{"formula": "CoV2P2O10", "sg": "P21/c, monoclinic", "xc": "PBE+U", "volume [Å³ per atom]": 12}
{"formula": "CrSi2", "sg": "P6422", "xc": "PET-MAD-S 1.6 (machine-learned potential)", "volume [Å³ per atom]": 12, "lab value": "volume 12.02 Å³/atom (diffraction)"}